DFT results

GFN1-xTB (tight binding) gives B2NAs in P-4m2 (+1% biaxial strain in the (110) plane, other dimensions held) a calculated smallest direct gap of 2.207 eV.
GLLB-SC predicts that a 2D form of P has a calculated smallest direct gap of 3.473 eV.
Experimentally, In0.5Ga0.5N (alloy, wurtzite, P63mc) has a band gap of 1.75 eV (film, 295 K, optical absorption). GW (G₀W₀@PBE) predicts that InGaN2 in P3m1 (-1% biaxial strain in the (0001) plane) has a calculated smallest direct gap of 0.537 eV.
B3LYP predicts that CuNa₃O₃ in P4₂/mnm, tetragonal has a calculated smallest direct gap of 3.067 eV.
DFT (LDA) gives BiSnSbS₄ in R3m, rhombohedral a calculated smallest direct gap of 0.169 eV.
GFN1-xTB (tight binding) gives SnSi5C6 in Cm (-3% biaxial strain in the (001) plane, other dimensions held) a calculated smallest direct gap of 2.039 eV.
GW (G₀W₀@LDA) predicts that Ga₃P₂As in P3m1, trigonal has a calculated smallest direct gap of 1.681 eV.
When InGa4N5 (alloy, P63mc) is measured, the band gap is 2.66 eV (film, 45 nm, band-edge photoluminescence peak). PBE+D3 predicts that InGa₄N₅ in R3̄m, rhombohedral has a calculated smallest direct gap of 0.954 eV.